First-principles data

## cubic Fe6MgO8 [No. 225]
r2SCAN meta-GGA results
largest local magnetic moment (spin contribution): 3.450 Bohr magnetons

## tetragonal lead ferrotantalate [No. 123], ε_biax = +1.6% in the (001) plane
HSE06 hybrid DFT results
remark: not the ground state
largest local magnetic moment (spin contribution): 4.041 Bohr magnetons
measured: unstrained Pb2FeTaO6 (alloy, R3m): ordered moment 3.08 μB (for Fe, 10 K, neutron powder diffraction)

## NiPS3 [C2/m]
DFT-LDA results
largest local magnetic moment (spin contribution): 0.906 Bohr magnetons
measured: ordered moment 1.05 μB (monoclinic layered honeycomb, for Ni, quoted from earlier experiment)

## monoclinic WFeSn2O6 [No. 12]
r2SCAN meta-GGA results
largest local magnetic moment (spin contribution): 3.670 Bohr magnetons

## hexagonal Ni13LaGd2C2 [No. 191]
PBE+U results
largest local magnetic moment (spin contribution): 6.930 Bohr magnetons

## trigonal Zn2CuO3 [No. 156], P3m1 ordering, 33% unlike pairs
GGA-PBE results
largest local magnetic moment (spin contribution): 0.152 Bohr magnetons

## Ta2CrB2 [P4/mbm]
GGA-PBE results
largest local magnetic moment (spin contribution): 0.000 Bohr magnetons

## tetragonal NiMn4Sb2 [No. 140]
GGA-PBE results
largest local magnetic moment (spin contribution): 3.260 Bohr magnetons

## tetragonal HfRuSr2O6 [No. 123]
HSE06 hybrid DFT results
largest local magnetic moment (spin contribution): 1.587 Bohr magnetons

## alpha-chromic oxide, -2.25% axial strain in the [0001] direction
DFT-LDA results
largest local magnetic moment (spin contribution): 2.703 Bohr magnetons
measured: unstrained Cr2O3 (corundum, R-3c): ordered moment 2.8 μB (for Cr, neutron diffraction)

## rhombohedral Ga3PbCo3Mn [No. 146]
optB88-vdW results
largest local magnetic moment (spin contribution): 3.063 Bohr magnetons

## manganese dichloride, 2D slab
GGA-PBE results
largest local magnetic moment (spin contribution): 4.464 Bohr magnetons

## Cu2CrNb2O8 [C2/c]
PBE+U results
largest local magnetic moment (spin contribution): 2.940 Bohr magnetons

## cubic Ga4Mn [No. 229]
MS2 results
largest local magnetic moment (spin contribution): 1.349 Bohr magnetons
measured: ordered moment 0.8 μB (cubic PtHg4 type, for Mn, 1.5 K, neutron powder diffraction)

## CoPtBr4, sheet
HSE06 hybrid DFT results
largest local magnetic moment (spin contribution): 2.624 Bohr magnetons

## monoclinic sodium nickel dioxide [No. 14], ε_biax = +2% in the (001) plane
AM05 results
largest local magnetic moment (spin contribution): 0.702 Bohr magnetons
measured: unstrained NaNiO2 (monoclinic Jahn-Teller distorted layered structure, C2/m): ordered moment 1 μB (powder, for Ni, neutron diffraction)

## monoclinic In2CoBa2O6 [No. 8]
PBE+U results
largest local magnetic moment (spin contribution): 2.550 Bohr magnetons

## rhombohedral VNaSe2 [No. 166], at the lattice parameters of NaInSe2
HSE06 hybrid DFT results
largest local magnetic moment (spin contribution): 1.942 Bohr magnetons

## tetragonal CrMgK2F6 [No. 139]
r2SCAN meta-GGA results
largest local magnetic moment (spin contribution): 3.706 Bohr magnetons

## tetragonal Al4Fe8Y [No. 139]
GGA-PBE results
largest local magnetic moment (spin contribution): 2.210 Bohr magnetons

## rhombohedral PtCrCs4F12 [No. 166]
HSE06 hybrid DFT results
largest local magnetic moment (spin contribution): 1.741 Bohr magnetons

## hexagonal CrCsF4 [No. 189]
PBE+U results
largest local magnetic moment (spin contribution): 2.890 Bohr magnetons

## CrF3 [R-3c], spins alternating (10-10) planes
PBEsol+U results
largest local magnetic moment (spin contribution): 2.861 Bohr magnetons
measured: CrF3 (rhombohedral VF3 type, R-3c): ordered moment 3 μB (for Cr, neutron diffraction)

## monoclinic FeVP2S6 [No. 5], pressure: 4 GPa
rVV10 results
largest local magnetic moment (spin contribution): 2.847 Bohr magnetons

## cubic CoLu4Li [No. 216]
GGA-PBE results
largest local magnetic moment (spin contribution): 0.000 Bohr magnetons

## rhombohedral Cd2Ni3Co12Eu2 [No. 166]
PBE+U results
largest local magnetic moment (spin contribution): 6.720 Bohr magnetons

## rhombohedral NiCo3Hf3 [No. 148]
GGA-PBE results
largest local magnetic moment (spin contribution): 0.290 Bohr magnetons

## cubic Rh2MnO4 [No. 227]
LDA+U results
largest local magnetic moment (spin contribution): 4.469 Bohr magnetons

## PbMnSe2 [I41/amd], on the lattice of CaMnSe2
HSE06 hybrid DFT results
largest local magnetic moment (spin contribution): 4.462 Bohr magnetons

## orthorhombic MnYMg4 [No. 63]
GGA-PBE results
largest local magnetic moment (spin contribution): 3.500 Bohr magnetons

## monoclinic H4MnO2Br2 [No. 12]
r²SCAN+rVV10 results
remark: not the ground state
largest local magnetic moment (spin contribution): 4.538 Bohr magnetons

## cubic CrKH3 [No. 221]
GGA-PBEsol results
largest local magnetic moment (spin contribution): 3.623 Bohr magnetons